First-principles data

[DFT (r2SCAN)] GeSi₆C (space group P3m1) (remark: without LO-TO splitting): maximum zone-center phonon frequency (no LO-TO splitting) = 645 cm⁻¹
[PET-OMat-S (machine-learned potential)] Ga₂TeS (space group R3m) (remark: without LO-TO splitting): maximum zone-center phonon frequency (no LO-TO splitting) = 195 cm⁻¹
[DFT (LDA)] MgCdZn2S4 (space group R3m) (remark: without LO-TO splitting): maximum zone-center phonon frequency (no LO-TO splitting) = 398 cm⁻¹
[DFT-PBEsol] Al₄Ba (space group I4/mmm) (remark: without LO-TO splitting): maximum zone-center phonon frequency (no LO-TO splitting) = 342 cm⁻¹
[MACE-MPA-0 (machine-learned potential)] RhCaP (space group I4₁md) (remark: without LO-TO splitting): maximum zone-center phonon frequency (no LO-TO splitting) = 299 cm⁻¹
[HSE12] AgPdRhTa (space group Pmmm) (remark: without LO-TO splitting): maximum zone-center phonon frequency (no LO-TO splitting) = 233 cm⁻¹
[rVV10] indium monosulfide (InS) (space group R3m) (remark: without LO-TO splitting): maximum zone-center phonon frequency (no LO-TO splitting) = 277 cm⁻¹ [measured: InS (Pnnm): highest zone-centre phonon = 317.6 cm⁻¹ (single crystal, 300 K, Raman scattering)]
[DFT (r2SCAN)] Pb₂SeTe (space group I-42d) (remark: without LO-TO splitting): maximum zone-center phonon frequency (no LO-TO splitting) = 121 cm⁻¹
[DFT (r2SCAN)] Al₂Ca₃Se₆ (space group R3) (remark: without LO-TO splitting): maximum zone-center phonon frequency (no LO-TO splitting) = 414 cm⁻¹
[optPBE-vdW] AgPdRhHf (space group Pmmm) (remark: without LO-TO splitting): maximum zone-center phonon frequency (no LO-TO splitting) = 206 cm⁻¹
[MACE-MPA-0 (machine-learned potential)] MgCd2ZnO4 (space group Imma) (remark: without LO-TO splitting): maximum zone-center phonon frequency (no LO-TO splitting) = 473 cm⁻¹
[hybrid DFT (HSE06)] bismuth oxyselenide (Bi₂O₂Se) (space group I4/mmm), [001], [110] shear strain component = +3% (remark: without LO-TO splitting): maximum zone-center phonon frequency (no LO-TO splitting) = 440 cm⁻¹
[DFT (LDA)] ZnRa₂SO₆ (space group Fm-3m) (remark: without LO-TO splitting): maximum zone-center phonon frequency (no LO-TO splitting) = 621 cm⁻¹
[DFT-PBEsol] InSeO3F (space group P21/m) (remark: without LO-TO splitting): maximum zone-center phonon frequency (no LO-TO splitting) = 832 cm⁻¹
[SevenNet-l3i5 (machine-learned potential)] HfPd₅ (space group Cmmm) (remark: without LO-TO splitting): maximum zone-center phonon frequency (no LO-TO splitting) = 190 cm⁻¹
[SevenNet-l3i5 (machine-learned potential)] SnMgCl₆ (space group R-3) (remark: without LO-TO splitting): maximum zone-center phonon frequency (no LO-TO splitting) = 294 cm⁻¹